Calculated properties

HfV3Mg2C2 (hafnium vanadium magnesium carbide) (#156) by r2SCAN meta-GGA -> average volume per atom 14.5 Å³/atom
ScBiSb2S3Te3 (#6) by PET-MAD-S 1.6+D3(BJ) (machine-learned potential) -> average volume per atom 28.5 Å³/atom
Hg5ZnSe5Te (#25) by r2SCAN meta-GGA -> average volume per atom 29.4 Å³/atom
wurtzite-derived Mg2PN3, +2.4% strain applied along the [010] axis by PET-OMAD-S (machine-learned potential) -> average volume per atom 10.9 Å³/atom; vs measured: unstrained Mg2PN3 (Cmc21): volume = 10.87 Å³/atom (diffraction)